Computed values

BaBe$_2$P$_2$ (I4/mmm, no. 139); r²SCAN (remark: without LO-TO splitting); highest-frequency Γ mode without LO–TO splitting: 575 cm^-1
HfPtS$_4$ (P-3m1, no. 164), biaxially strained by +2% in the (0001) plane; optB88-vdW (remark: without LO-TO splitting); highest-frequency Γ mode without LO–TO splitting: 324 cm^-1
Sc$_2$CdIn (Fm-3m, no. 225); HISS (remark: without LO-TO splitting); highest-frequency Γ mode without LO–TO splitting: 202 cm^-1
InGa$_3$As$_2$Sb$_2$ (Amm2, no. 38); PET-OMAD-S (machine-learned potential) (remark: without LO-TO splitting); highest-frequency Γ mode without LO–TO splitting: 227 cm^-1
Be$_4$Se$_3$O (P-43m, no. 215), -1% [110] uniaxial strain; r²SCAN (remark: without LO-TO splitting); highest-frequency Γ mode without LO–TO splitting: 662 cm^-1
Hf$_2$MoAg (Fm-3m, no. 225); GGA-PBEsol (remark: without LO-TO splitting); highest-frequency Γ mode without LO–TO splitting: 176 cm^-1
ε-Co$_3$N, +1.5% [0001] uniaxial strain; MACE-MPA-0 (machine-learned potential) (remark: without LO-TO splitting); highest-frequency Γ mode without LO–TO splitting: 433 cm^-1
pyrite-type SiO$_2$, P = 6 GPa; r²SCAN (remark: without LO-TO splitting); highest-frequency Γ mode without LO–TO splitting: 848 cm^-1 [measured: SiO2 (rutile (stishovite), P42/mnm) at ambient pressure: highest zone-centre phonon 967 cm⁻¹ (Raman scattering)]